germanium monotelluride (GeTe) [Pnma, no. 62] by rev-vdW-DF2 => bulk modulus B_0 29 GPa; vs measured: GeTe (rhombohedral, R3m): bulk modulus = 38.7 GPa (ceramic, 300 K, derived from ultrasonic sound velocities)
Ga4P2AsSb [P-42m, no. 111], on the lattice of In4P2AsSb by MACE-MPA-0+D3(BJ) (machine-learned potential) => bulk modulus B_0 20 GPa